First-principles data

Calculations on tetragonal copper cadmium germanium selenide with HSE12s yield a calculated energy band gap of 1.19 eV. In experiments on Cu2CdGeSe4 (I-42m), the band gap is 1.2 eV (α, stannite type).
With DFT (r2SCAN), we obtain for Ga3In3N5As [P3m1] a calculated energy band gap of 0.00 eV.
With hybrid DFT (HSE06), we obtain for Ga2SeTe2 [Imm2] (under biaxial strain of +2% in the (001) plane) a calculated energy band gap of 1.85 eV. In experiments on unstrained Ga2SeTe2 (defect zincblende, vacancies without long-range order, F-43m), the band gap is 1.27 eV (optical transmission and reflectance).
With SCAN, we obtain for InLaSi2 [P-3m1] a calculated energy band gap of 0.00 eV.
Calculations on Pt10RhIr [I4/mmm] (at p = 1.5 GPa) with HSEsol yield a calculated energy band gap of 0.00 eV.
With revPBE0, we obtain for AlInCuLiTe4 [I-4] a calculated energy band gap of 2.80 eV.
Calculations on SbSe [P-3m1] with optPBE-vdW yield a calculated energy band gap of 0.00 eV.
With HSEsol, we obtain for AlNiRh2 [P4/mmm] a calculated energy band gap of 0.00 eV.
Calculations on ordered TiSb0.5P0.5 [P63/mmc] with rSCAN yield a calculated energy band gap of 0.00 eV.
Calculations on Ga5As3Se3 [Pmm2] (lattice parameters set to Ga5P3Se3 values) with hybrid DFT (HSE06) yield a calculated energy band gap of 1.69 eV. When unstrained Ga2.5As1.5Se1.5 (alloy, sphalerite, F-43m) is measured, the band gap is 1.6 eV (conductivity and Hall vs temperature).
Calculations on MoVN2 [Pnnm] (lattice parameters set to NbMoN2 values) with hybrid DFT (HSE06) yield a calculated energy band gap of 0.00 eV.
Calculations on rock salt titanium carbide (-0.75% axial strain in the [001] direction) with HSE03 yield a calculated energy band gap of 0.00 eV.